DFT results

compound  space group  system  functional  remark  result  experimental value
La2ScLuO6  Pm  -  DFT (PBE)  doubtful  harmonic average of the effective mass of holes over crystal directions 2.634 m_e  -
B3 aluminum antimonide  -  +2.4% biaxial strain in the (111) plane  DFT (PBEsol)  -  unit-cell parameter a 6.241 angstrom; volumetric mass density 4.068 g/cm3; average nearest-neighbor distance 2.675 angstrom; d_min(Al–first shell) 2.675 angstrom; distance from aluminum to the furthest atom in its first coordination sphere 2.712 angstrom; lattice strain perpendicular to the (111) planes -1.311 %  unstrained AlSb (F-43m): density 4.3 g/cm³; unstrained AlSb (sphalerite, F-43m): a = 6.136 Å (298 K)
ordered Mo0.25W0.75S2  Imm2  -  DFT-LDA  doubtful  electron band mass 0.50 m_e  -
Ba2CaWO6  I4/m  -  DFT-LDA  -  mean atomic volume 14.1 A^3/atom  volume 14.81 Å³/atom (diffraction)
SiSn  P63mc  -  GFN1-xTB (tight binding)  -  bulk modulus K 63 GPa  -
barium stannate  Imma  started as Imma  DFT (PBEsol)  -  mean atomic volume 14.0 A^3/atom  BaSnO3 (Pm-3m): volume 13.87 Å³/atom (diffraction)
molybdenum disulphide  -  freestanding sheet, +0.8% uniaxial strain in its plane, at right angles to a shortest lattice vector  DFT (PBEsol)  -  energy difference ΔE with respect to the unstrained lattice 0.663 meV atom⁻¹; σ_2D (uniaxial, tensile positive) 1.047 N/m  -
V2HfTa2C5  Immm  -  DFT (PBE)  doubtful: the k-mesh, or the interpolation on it, may be too coarse  D(E) averaged from about 0.2 eV below to about 0.2 eV above E_F 0.374 states/eV per atom  -
ZrTaNb2N4  P3m1  -  AM05  doubtful: it includes the strain energy of another functional's geometry  enthalpy of formation -1.37 eV per atom  -
ordered In0.25Al0.5Ga0.25P0.25As0.75  Pm  +0.5% biaxial strain in the (001) plane  DFT (PBE)  -  electron band mass 0.07 m_e  -
cerium hexaboride  Pm-3m  +1% uniaxial strain along [111]  PBEsol+D3(BJ)  -  magnetization M 0.09 μ_B/atom  -
MnFe2Pd4Pt5  Pmm2  -  SevenNet-l3i5 (machine-learned potential)  without LO-TO splitting  top zone-centre optical mode 236 1/cm  -
Pt3Cd3Sn2  Pm  +2% uniaxial strain along [001]  DFT (PBEsol)  -  unit-cell parameter a 5.708 angstrom; length of lattice vector b 4.249 angstrom; c-axis length 6.378 angstrom; volumetric mass density 12.47 g/cm3; average nearest-neighbor distance 2.708 angstrom; d_min(Sn–first shell) 2.633 angstrom  -
FeCu4  R-3m  -  r2SCAN meta-GGA  -  magnetization M 0.57 μ_B/atom  Fe0.2Cu0.8 (alloy, fcc, Fm-3m): saturation moment per atom 0.61 μB (nanostructure, per Fe atom, extrapolated to 0 K, nanocrystalline metastable alloy, magnetization)
Ta2Nb3As5  R-3m  -  DFT-LDA  -  mean atomic volume 17.6 A^3/atom  -
ZnIn2Se4  I-4  +2.25% biaxial strain in the (001) plane, other dimensions held  PET-OMAD-S (machine-learned potential)  -  energy difference ΔE with respect to the unstrained lattice 5.744 meV atom⁻¹; half-trace of the in-plane stress tensor (compression negative) 1.456 GPa  -